| Formula | Symmetry | Case | Method | Volume [A^3/atom] | measured |
|---|---|---|---|---|---|
| NaAgSe | P4/nmm | superlattice period 1 + 1 | PBEsol+D3(BJ) | 21.5 | - |
| CsCl-type CsBr | Pm-3m | - | GGA-PBEsol | 38.3 | - |
| ordered Hf0.5Zr0.5C | P-6m2 | - | MACE-MPA-0 (machine-learned potential) | 12.8 | - |
| NaLiZn3Te4 | F-43m | superlattice period 2 + 2 | PET-OMAD-S (machine-learned potential) | 27.7 | - |
| WAlN2 | P3m1 | - | GGA-PBEsol | 11.0 | - |
| In2Al4As4BiP | P3m1 | superlattice period 2 + 2 | PET-OMat-S (machine-learned potential) | 26.2 | - |
| Pd2CoNiSi4 | P21/m | superlattice period 2 + 2 | GGA-PBEsol | 12.6 | - |
| Au | - | - | WC | 17.4 | volume = 16.96 Å³/atom (diffraction) |
| LiAg3 | P63/mmc | - | GGA-PBEsol | 16.0 | - |
| ordered Hf1.5Zr1.5CN | Pm | superlattice period 1 + 1 | PET-OMat-S (machine-learned potential) | 14.8 | - |
| Cu2ScGaO4 | P-6m2 | superlattice period 2 + 2 | SevenNet-l3i5 (machine-learned potential) | 12.2 | - |
| ordered Al0.5Ga0.5P | P-4m2 | superlattice period 1 + 1 | PET-OMAD-S (machine-learned potential) | 20.3 | - |
| CsSnClIBr | P4/mmm | 2 + 2 superlattice | r²SCAN | 41.1 | - |
| BeBrCl | Pban | superlattice period 2 + 2 | PET-OMat-S+D3(BJ) (machine-learned potential) | 24.4 | - |
| GaScAs2 | R3m | - | GGA-PBE | 26.4 | - |
| Cu2InSb | Pmn21 | - | SevenNet-0 (machine-learned potential) | 18.5 | - |